Task: estimate the PBEsol result for Li2TaNbP2Cl2 (P-6m2).
Answer: formation energy -0.67 eV/atom

Q: What does PET-OMat-S (machine-learned potential) give for orthorhombic ordered Ge0.375Si0.625 (Cmm2)?
A: The formation energy is 0.02 eV/atom.

Q: What does PET-OMat-S (machine-learned potential) give for tetragonal ordered Cd0.5Hg0.5S (P-4m2)?
A: The formation energy is -0.38 eV/atom.

Q: What does LDA give for monoclinic LiAsBr4 (C2/m)?
A: The formation energy is -1.10 eV/atom.

In the lab, Si3N4 (P63/m) shows a formation enthalpy of -828 kJ/mol (powder, 298.15 K, fluorine combustion calorimetry).
Task: estimate the vdW-DF-cx result for β-Si3N4 (P63/m) (remark: doubtful: it includes the strain energy of another functional's geometry).
Answer: formation energy -1.33 eV/atom

Task: estimate the LDA result for trigonal WNbSe2Te2 (P3m1) (remark: doubtful: it includes the strain energy of another functional's geometry).
Answer: formation energy -0.48 eV/atom

Task: estimate the SevenNet-l3i5 (machine-learned potential) result for AgGaSTe (R3m).
Answer: formation energy -0.18 eV/atom

Q: What does PBEsol give for MgCd2ZnS4 (P3m1)?
A: The formation energy is -0.85 eV/atom.

Q: What does r²SCAN give for cubic Rb2SbNbO6 (Fm-3m)?
A: The formation energy is -2.22 eV/atom.

When TiO2 (phase not stated) is measured, the formation enthalpy is -939.7 kJ/mol (298.15 K).
Q: What does LDA give for orthorhombic TiO2 (Pnma) (remark: doubtful: it includes the strain energy of another functional's geometry)?
A: The formation energy is -3.32 eV/atom.

Task: estimate the MS2 result for trigonal TiSiCSn (P3m1) (remark: doubtful: it includes the strain energy of another functional's geometry).
Answer: formation energy 0.61 eV/atom

Task: estimate the PET-OMAD-S (machine-learned potential) result for MgCd2Se2Te (P3m1).
Answer: formation energy -0.66 eV/atom